[GW (G0W0@PBE)] altaite (lead telluride): theoretical minimum vertical band gap = 1.161 eV; vs measured: smallest direct gap = 0.32 eV (rocksalt, 300 K)
[DFT-PBE] Mg3ZnSe4 (space group P3m1), on the lattice of Cd3ZnSe4: theoretical minimum vertical band gap = 1.776 eV
[PBE0] HfSnO4 (space group P4/mmm): theoretical minimum vertical band gap = 3.164 eV
[DFT-HSE06] MgY2S4 (space group P-6m2, #187): theoretical minimum vertical band gap = 2.837 eV
[DFT-r2SCAN] YScIn2N4 (space group R-3m, #166), -1.5% axial strain in the [11-20] direction: theoretical minimum vertical band gap = 2.356 eV
[GW (G0W0@PBE)] hafnium titanate (space group P-4m2, #115): theoretical minimum vertical band gap = 4.000 eV
[GW (G0W0@PBE)] CuAsPCl (space group P3m1, #156): theoretical minimum vertical band gap = 0.744 eV
[DFT-PBEsol] zinc blende aluminum phosphide (space group F-43m, #216): theoretical minimum vertical band gap = 3.132 eV; vs measured: smallest direct gap = 3.62 eV (experimental value from Madelung's handbook)
[HSE06@PBE] CuPt-ordered GaAlAs2, at p = 1 GPa: theoretical minimum vertical band gap = 1.482 eV
[PBE+D3(BJ)] In8Se5S3 (space group Pm, #6): theoretical minimum vertical band gap = 0.523 eV
[PBE0] Y2AlGaO6 (space group R3, #146): theoretical minimum vertical band gap = 6.148 eV
[PBE+D3(BJ)] Ga3P2As (space group P3m1, #156), strained +4.5% in shear between [11-20] and [0001]: theoretical minimum vertical band gap = 1.211 eV
[PBE+D3(BJ)] HfZrCl8 (space group P2), +3% biaxial strain in the (001) plane, other dimensions held: theoretical minimum vertical band gap = 3.668 eV
[PBEsol0] Sb4Se3Te3 (space group Pm, #6), -1% axial strain in the [100] direction: theoretical minimum vertical band gap = 1.517 eV
[DFT-PBE] sodium ferrate (space group Cmcm, #63), ferromagnetic (001) planes stacked antiferromagnetically: theoretical minimum vertical band gap = 0.934 eV
[DFT-HSE06] mercury telluride (space group P3_221, #154), (0001) plane strained biaxially by +2.25%: theoretical minimum vertical band gap = 0.835 eV; vs measured: unstrained HgTe (F-43m): band gap = 0.0 eV (300 K)
[DFT-r2SCAN] Zr3Si2O10 (space group C2/m, #12): theoretical minimum vertical band gap = 3.357 eV
[DFT-PBEsol] 4H-silicon carbide (space group P6_3mc, #186), initial symmetry P63mc, configuration 1: theoretical minimum vertical band gap = 3.249 eV; vs measured: SiC (cubic, F-43m): smallest direct gap = 6.0 eV (300 K)
[HSE06+D3(BJ)-ATM] ScGa2Al3N6 (space group Cm): theoretical minimum vertical band gap = 4.382 eV
[DFT-PBEsol] Cu3In2AlO6 (space group C2/m, #12): theoretical minimum vertical band gap = 1.245 eV
[PBE+D3] phosphorus triiodide (space group R-3, #148): theoretical minimum vertical band gap = 2.074 eV
[HSE06@PBE] HfZr3S8 (space group P-4m2, #115): theoretical minimum vertical band gap = 1.860 eV
[DFT-HSE06] 1T-tin diselenide: theoretical minimum vertical band gap = 1.374 eV; vs measured: smallest direct gap = 1.97 eV (CdI2 type, single crystal, 77 K, allowed direct transitions, optical absorption edge)
[PBE0@PBE] Ga3AlO6 (space group Cm), +0.5% biaxial strain in the (100) plane: theoretical minimum vertical band gap = 4.897 eV; vs measured: Al0.5Ga1.5O3 (alloy, monoclinic beta, C2/m): band gap = 5.15 eV (film, XPS energy loss onset)